{"formula": "ordered In0.5Al0.5P", "sg": "Pmn21, #31", "xc": "r2SCAN+rVV10", "B_0 [GPa]": 81}
{"formula": "Po2Te3", "sg": "C2/m, #12", "xc": "G0W0 from r2SCAN", "G0W0 electron lifetime at 2 eV [fs]": 6.7, "G0W0 electron inelastic mean free path at 2 eV [nm]": 5.9, "G0W0 electron inelastic mean free path at 5 eV [nm]": 5.3, "quasihole lifetime at 2 eV from one-shot GW [fs]": 6.5, "hole λ_inel (2 eV, G₀W₀) [nm]": 6.9}
{"formula": "NaW(O2)F5", "sg": "Fmm2, #42", "xc": "the Bethe-Salpeter equation for an X-ray absorption spectrum (on r2SCAN's bands)", "σ_abs at the first O K-edge XAS peak (BSE) [Mb]": 5.91}
{"formula": "Ca8Mg2NiPt", "sg": "Imm2, #44", "xc": "r²SCAN", "cell volume per atom [Å3/atom]": 31}
{"formula": "Li3SrC16(BO3)", "sg": "P-6m2", "xc": "r²SCAN", "density [g/cc]": 2.72, "E_coh [eV/atom]": 6.68, "D(E_F) [per eV per atom]": 0.12}
{"formula": "cubic SrF2", "measured": "formation enthalpy = -1216 kJ/mol (298 K)", "xc": "r2SCAN0", "heat of formation [eV/atom]": -4.3}
{"formula": "Pd5Au2O8", "sg": "P21/c", "xc": "GGA-PBEsol", "B_0 [GPa]": 129}
{"formula": "(310)-oriented half-Heusler YNiBi surface", "case": "nonmagnetic calculation", "xc": "r²SCAN", "surface energy γ [J m-2]": 1.3}
{"formula": "BiInS3", "sg": "Pnma, #62", "case": "carriers: electrons", "xc": "HSE06 with spin-orbit coupling where it matters, over all directions", "CBM effective mass [m_0]": 0.57}
{"formula": "Hf2N2Te", "sg": "Immm, #71", "xc": "r²SCAN", "density [g/cc]": 8.90, "E_coh [eV/atom]": 6.56}
{"formula": "WSi2O7", "sg": "Pa-3, #205", "xc": "r²SCAN", "cell volume per atom [Å3/atom]": 14}
{"formula": "KNaCaSiS4", "sg": "P21212, #18", "xc": "HSE", "heat of formation [eV/atom]": -1.4}
{"formula": "Cd2Si3Se6S2", "sg": "P2", "xc": "r²SCAN", "total magnetic moment per atom [μ_B/atom]": 0.0}
{"formula": "Sn3AsTe2", "sg": "P-3m1, #164", "xc": "GGA-PBEsol", "heat of formation [eV/atom]": -0.2}
{"formula": "CuBe4O5", "sg": "P-4m2, #115", "xc": "HSE06, on the structure from r2SCAN+U, of the electrons alone, at long wavelengths", "n": 1.857, "birefringence δ": 0.003}
{"formula": "FeNi2", "sg": "Immm", "measured": "FeNi2 (alloy, Fm-3m): saturation moment per atom = 1.444 μB (2 K, SQUID)", "xc": "r²SCAN", "max. atomic moment [Bohr magnetons]": 3.03, "saturation magnetisation μ_0M_s [T]": 1.50, "abs(P(E_F)) [%]": 55, "magnetic energy difference ΔE = E_other − E_FM (lowest-energy other order) [meV per magnetic atom]": 61}
{"formula": "(110)-oriented Gd3CuO6 surface", "sg": "P-1, #2", "xc": "r2SCAN+U", "surface energy γ [J m-2]": 1.1}
{"formula": "ordered Mg0.5Hg0.5As4", "sg": "P21, #4", "xc": "r²SCAN", "cell volume per atom [Å3/atom]": 24}
{"formula": "Ac5Pb3Ge", "sg": "P63/mcm", "case": "(21-32) surface", "xc": "r²SCAN", "remark": "perhaps lowered by a distortion", "surface energy γ [J m-2]": 0.7}
{"formula": "Ga12O17F", "sg": "Cm, #8", "xc": "r²SCAN", "heat of formation [eV/atom]": -2.0}
{"formula": "SrMg3Cd2", "sg": "P6/mmm", "case": "compare: mixture", "xc": "GGA-PBEsol", "PBEsol equilibrium volume [Å3/atom]": 25.50, "PBEsol formation enthalpy ΔH_f at 0 K [eV/atom]": -0.186}
{"formula": "Na6LiSc14As7S14", "sg": "R-3", "xc": "r²SCAN", "cell volume per atom [Å3/atom]": 20}
{"formula": "ZnSi2S", "sg": "R3m, #160", "xc": "HSE", "heat of formation [eV/atom]": -0.4}
{"formula": "PbCdF6", "sg": "R-3, #148", "xc": "r²SCAN", "B_0 [GPa]": 19}